Q: What does r²SCAN give for GaAl2N3 in I-4m2 (+0.8% uniaxial strain along [100])?
A: The volume is 11 Å³ per atom.

Task: estimate the MACE-MPA-0 (machine-learned potential) result for CoRhTaZn in I-4m2 (at 10 GPa).
Answer: volume 13 Å³ per atom

Task: estimate the HISS result for Zn2Sn2As3Sb in C2 (-2.4% biaxial strain in the (001) plane).
Answer: volume 26 Å³ per atom

Q: What does GGA-PBEsol give for C2Ta2TiV in Pm?
A: The volume is 13 Å³ per atom.

Task: estimate the GGA-PBEsol result for NbTi6V2Zn3 in Cmmm.
Answer: volume 15 Å³ per atom

Q: What does optB86b-vdW give for GeSc2SiTi2 in Imma?
A: The volume is 18 Å³ per atom.

Q: What does DFT-LDA give for Ag2GeSTe2 in Cmc21?
A: The volume is 27 Å³ per atom.

Task: estimate the r²SCAN result for ordered Ge0.625Si0.375 in Cm (biaxially strained by +1% in the (010) plane).
Answer: volume 22 Å³ per atom

Q: What does N12 give for Rb2LiGaF6 in Fm-3m?
A: The volume is 14 Å³ per atom.
In the lab, Rb2LiGaF6 (R-3m) shows a volume of 14.17 Å³/atom (diffraction).

Task: estimate the GFN1-xTB (tight binding) result for 3R-Se2W (remark: doubtful: it relaxed to a cell whose proportions differ from the given one's by over 8%).
Answer: volume 19 Å³ per atom
In experiments on Se2W (P63/mmc), the volume is 20.15 Å³/atom (diffraction).

Q: What does AM05 give for BrCl5Li2Sn2 in P1?
A: The volume is 25 Å³ per atom.

Q: What does r2SCAN+D3(BJ) give for In2SbAs in P-4m2?
A: The volume is 31 Å³ per atom.

Task: estimate the AM05 result for KLuTe2 in R-3m.
Answer: volume 34 Å³ per atom

Q: What does rev-vdW-DF2 give for GeInTe2 in R-3m (biaxially strained by -1.5% in the (0001) plane)?
A: The volume is 29 Å³ per atom.

Q: What does GGA-PBEsol give for CsSbF6 in Fm-3m?
A: The volume is 28 Å³ per atom.
Experimentally, CsSbF6 (R-3) has a volume of 18.62 Å³/atom (diffraction).

Task: estimate the GGA-PBEsol result for Cd2Hg2Se5Zn in Cm (biaxially strained by -0.75% in the (001) plane).
Answer: volume 27 Å³ per atom

Q: What does HISS give for ordered Zr0.25Ti0.75S2 in R-3m (at 1.5 GPa)?
A: The volume is 20 Å³ per atom.

Q: What does GGA-PBEsol give for ordered AlP0.5Sb0.5 in Pmc21 (+1.2% uniaxial strain parallel to [001])?
A: The volume is 25 Å³ per atom.

Q: What does PET-OMAD-S (machine-learned potential) give for Ba2CaS3 in Immm?
A: The volume is 29 Å³ per atom.

Task: estimate the DFT-LDA result for Cd2SSe4TeZn4 in P1.
Answer: volume 24 Å³ per atom

Q: What does HSE give for Cl3V in R-3c?
A: The volume is 22 Å³ per atom.
As measured, Cl3V (R-3) has a volume of 22.62 Å³/atom (diffraction).

Q: What does HISS give for ordered Ba0.75Ca0.25 in P-6m2?
A: The volume is 63 Å³ per atom.

Q: What does PET-OMAD-S (machine-learned potential) give for RuTi2Zn in P4/mmm?
A: The volume is 15 Å³ per atom.

Task: estimate the DFT-LDA result for InGa2PAs2 in Imm2.
Answer: volume 23 Å³ per atom